Computed values

According to r2SCAN, monoclinic CaIn<sub>2</sub>Sn<sub>6</sub> (C2/m) has a cell volume per atom of 27.4 Å3/atom.
At the r2SCAN+rVV10 level, monoclinic Bi<sub>3</sub>ScSe<sub>6</sub> (P2<sub>1</sub>/m) shows a cell volume per atom of 27.4 Å3/atom.
According to r2SCAN, La3IrIn (Cm) has a cell volume per atom of 30.0 Å3/atom.
According to r2SCAN, Mg5RhIn2 (I4/mmm) has a cell volume per atom of 19.9 Å3/atom.
According to r2SCAN, hexagonal Y<sub>3</sub>Mg<sub>3</sub>Cu<sub>2</sub>Ga (P-62m) has a cell volume per atom of 21.9 Å3/atom.
According to r2SCAN+U+rVV10, monoclinic RbNaFeBr<sub>4</sub> (P2<sub>1</sub>) has a cell volume per atom of 31.4 Å3/atom.
According to r2SCAN, orthorhombic Sr<sub>5</sub>CaAg<sub>6</sub> (Immm) has a cell volume per atom of 28.8 Å3/atom.
According to r2SCAN, B2 NiSi (Pm-3m) has a cell volume per atom of 11.0 Å3/atom. In the lab, NiSi (Pnma) shows a volume of 12.15 Å³/atom (diffraction).